{"formula": "Bi2GeSb2Te7", "sg": "P-3m1", "xc": "rev-vdW-DF2", "lattice constant a [Å]": 4.345, "lattice constant c [Å]": 23.83, "density [g/cm³]": 6.935, "mean distance to the nearest neighbour [Å]": 3.060}
{"formula": "BaVS3 (barium vanadium sulfide)", "sg": "P6_3/mmc", "xc": "PBEsol", "density of states within about 0.2 eV of the Fermi level [states/eV per atom]": 0.720, "spin polarisation near the Fermi level [%]": 81.65, "largest spin moment on one atom [μB]": 0.700}
{"formula": "W", "sg": "Im-3m", "experimental value": "volume = 15.85 Å³/atom (298 K, diffraction)", "xc": "PBE", "volume [Å³/atom]": 16.0}
{"formula": "ordered GeSe0.5Te0.5", "sg": "Cm", "case": "under biaxial strain of +2% in the (010) plane, other dimensions fixed", "xc": "PBE0@PBE", "calculated smallest direct gap [eV]": 1.632}
{"formula": "Ag2SnTe3 (silver tin telluride)", "sg": "Cc", "xc": "PBEsol", "mean distance from the Sn site to its 4 nearest neighbours [Å]": 2.812}
{"formula": "AgH4GaO4", "sg": "P2/m", "xc": "HSE06@PBE", "calculated smallest direct gap [eV]": 2.778}
{"formula": "Sr2HfPbO6 (strontium hafnium lead oxide)", "sg": "Fm-3m", "xc": "PBE", "density [g/cm³]": 7.318, "mean distance to the nearest neighbour [Å]": 2.256, "lattice constant a [Å]": 8.417, "mean distance from the Pb site to its 6 nearest neighbours [Å]": 2.142}
{"formula": "Ni-Pd compound NiPd", "sg": "P-3m1", "case": "uniaxial strain ε = -1.5% along [11-20]", "xc": "PBE", "density of states within about 0.2 eV of the Fermi level [states/eV per atom]": 1.669, "spin polarisation near the Fermi level [%]": -57.46, "largest spin moment on one atom [μB]": 0.758, "energy relative to the unstrained cell [meV/atom]": 1.834, "uniaxial stress, positive in tension [GPa]": -3.093}
{"formula": "wurtzite HgSe", "sg": "P6_3mc", "case": "in the CdSe lattice", "xc": "SevenNet-0 (machine-learned potential)", "lowest optical phonon at the zone centre (negative if imaginary) [cm⁻¹]": 15.50}
{"formula": "ScAlO3 (scandium aluminum oxide)", "sg": "C2/m", "case": "ε_biax = +1.5% in the (001) plane", "experimental value": "unstrained ScAlO3 (perovskite, Pnma): density = 4.28 g/cm³", "xc": "PBEsol", "lattice constant a [Å]": 12.78, "lattice constant b [Å]": 3.163, "lattice constant c [Å]": 5.796, "density [g/cm³]": 3.477, "mean distance to the nearest neighbour [Å]": 1.836, "shortest distance from Sc to its first shell of neighbours [Å]": 2.037}
{"formula": "Sb2SeTe2", "case": "2D sheet", "xc": "HSE06", "calculated smallest direct gap [eV]": 1.160}
{"formula": "ordered In1.5Ga1.5N2As", "sg": "P3m1", "case": "under biaxial strain of +1% in the (10-10) plane, other dimensions fixed", "xc": "PBE", "mean distance to the nearest neighbour [Å]": 2.205, "shortest distance from As to its first shell of neighbours [Å]": 2.379, "longest distance from As to its first shell of neighbours [Å]": 2.555}
{"formula": "Al12As3BiP6Sb2", "sg": "P1", "xc": "r2SCAN", "hole mass (harmonic mean over directions) [m_e]": 0.261}
{"formula": "alpha-B", "experimental value": "B (β-rhombohedral, R-3m): electron mass = 4.5 m_e", "xc": "PBE", "remark": "doubtful", "electron effective mass [m_e]": 0.81}
{"formula": "rutile O2Ti", "experimental value": "band gap = 3.0 eV (rutile)", "xc": "GW (G0W0 from PBE)", "calculated band gap [eV]": 3.06}
{"formula": "ordered Ga0.5Al0.5Sb", "sg": "P-4m2", "xc": "GW (G0W0 from PBEsol)", "calculated smallest direct gap [eV]": 1.220}